* AuVTi2 in Ama2: HSE06 electronic DOS in a window of about ±0.2 eV centered on the Fermi energy 0.587 states/eV per atom, G_Hill 97.07 GPa, polycrystalline Young's modulus (Hill) 244.0 GPa, ΔE relative to P42/mmc -23.26 meV atom⁻¹, isotropic Poisson ratio (VRH) 0.257, longitudinal sound speed in the polycrystalline material 5.685 km s⁻¹
* Ge3SnSeTe3 in R3m: r²SCAN hole effective mass (harmonic mean over directions) 0.193 m₀
* AlNi2B2 in Cmmm: PBEsol average volume per atom 9.1 A^3/atom
* Ni2CoFe in I4/mmm, biaxially strained by -1.2% in the (001) plane: optPBE-vdW average volume per atom 11.0 A^3/atom
* VNa2LiSe4 in I-42m: PBEsol average volume per atom 24.6 A^3/atom
* Ni8Cr in I4/mmm: r²SCAN magnetic moment per atom 0.80 Bohr magnetons per atom; vs expt.: Ni8Cr (alloy, Fm-3m): saturation moment per atom 0.0415 μB (5 K, SQUID magnetometry)
* Cd3STe2 in Imm2, biaxially strained by -3% in the (001) plane: WC (remark: doubtful) hole effective mass (harmonic mean over directions) 0.146 m₀
* Al5InN5Sb in P3m1: rev-vdW-DF2 average volume per atom 13.6 A^3/atom
* CaZn2O3 in Immm: rigid-ion Morse (force field) average volume per atom 11.1 A^3/atom
* SnGeSeTe in R-3m, R-3m chemical order, 12% hetero-pairs: PET-MAD-S 1.6 (machine-learned potential) formation enthalpy -0.19 eV per atom
* Ga3Ru7 in C2/m: r²SCAN electronic DOS in a window of about ±0.2 eV centered on the Fermi energy 0.749 states/eV per atom, G_Hill 87.48 GPa, polycrystalline Young's modulus (Hill) 235.4 GPa, isotropic Poisson ratio (VRH) 0.345, longitudinal sound speed in the polycrystalline material 5.779 km s⁻¹, polycrystalline transverse sound velocity 2.809 km s⁻¹
* ZnSr2O3 in P-3m1: rigid-ion Morse (force field) average volume per atom 14.1 A^3/atom
* Hf2WZr2C5 in R-3m: r²SCAN electronic DOS in a window of about ±0.4 eV centered on the Fermi energy 0.195 states/eV per atom
* Ni2Pt2CoMn in P2: r²SCAN electronic DOS in a window of about ±0.4 eV centered on the Fermi energy 1.030 states/eV per atom, maximum spin magnetic moment on a single atom 3.702 μB
* ZnCu2Pt6 in Fmmm, same cell size and shape as Au6Cu2Zn: PBEsol bulk modulus 138 GPa
* BiTaO4 (bismuth tantalate) in Cmcm: PBEsol average volume per atom 17.6 A^3/atom; vs expt.: BiTaO4 (Pnna): volume 13.72 Å³/atom (diffraction)
* MnFe5Pd2 in Pmmm, -2% biaxial strain in the (001) plane: r²SCAN average volume per atom 13.2 A^3/atom
* Si2GeC3 in Cm, +1.6% biaxial strain parallel to (100), zero out-of-plane strain: GFN1-xTB (tight binding) hole effective mass (harmonic mean over directions) 0.910 m₀
* Te2Se in P-3m1: mTASK (remark: doubtful) electronic DOS in a window of about ±0.2 eV centered on the Fermi energy 0.198 states/eV per atom
* CuPd5 in Cmmm, biaxially strained by +0.75% in the (001) plane: r²SCAN largest Cu–ligand distance in the first coordination shell 2.726 angstrom, lattice strain perpendicular to the (001) planes -1.094 %
* Sn2SiGe2 in R3m, -1.2% biaxial strain in the (0001) plane: r²SCAN electronic DOS in a window of about ±0.2 eV centered on the Fermi energy 0.097 states/eV per atom, strain energy per atom 3.524 meV atom⁻¹, average in-plane normal stress (+ tensile, − compressive) -1.611 GPa
* AlPtW6 in P4/mmm, same cell size and shape as W6PtNi: mTASK calculated bandgap energy 0.00 eV
* HfSi (hafnium monosilicide) in Cmmm: PBEsol electronic DOS in a window of about ±0.2 eV centered on the Fermi energy 0.426 states/eV per atom, average Fermi velocity 5.202 10⁵ m/s
* VTi2Si3 in Amm2, biaxially strained by -1% in the (010) plane: r²SCAN average volume per atom 13.7 A^3/atom
* Mn4CdMgS2Se4 in P1: r²SCAN (remark: not the ground state) formation enthalpy -1.02 eV per atom
* hexagonal-diamond Ge in P63/mmc, +1.5% biaxial strain in the (11-20) plane: LDA strain energy per atom 4.788 meV atom⁻¹, average in-plane normal stress (+ tensile, − compressive) 2.370 GPa
* CuAl2-type diiron boride: LDA electronic DOS in a window of about ±0.2 eV centered on the Fermi energy 1.054 states/eV per atom, degree of spin polarisation around E_F 18.30 %, maximum spin magnetic moment on a single atom 1.102 μB; vs expt.: ordered moment 1.9 μB (tetragonal CuAl2-type, for Fe)
* Al2PAs in P-3m1: r²SCAN formation enthalpy -0.36 eV per atom
* CuNiCoTi in Pmmm: HSE06 (remark: without LO-TO splitting) highest-frequency Γ mode without LO–TO splitting 288 cm^-1
* NaBaZnSb in F-43m: LDA electron effective mass 0.18 m₀
* Pb3PdSr in I4mm: OFR2 calculated bandgap energy 0.00 eV
* WGeO4 in P4/mmm, under 12 GPa: LDA electronic DOS in a window of about ±0.2 eV centered on the Fermi energy 0.495 states/eV per atom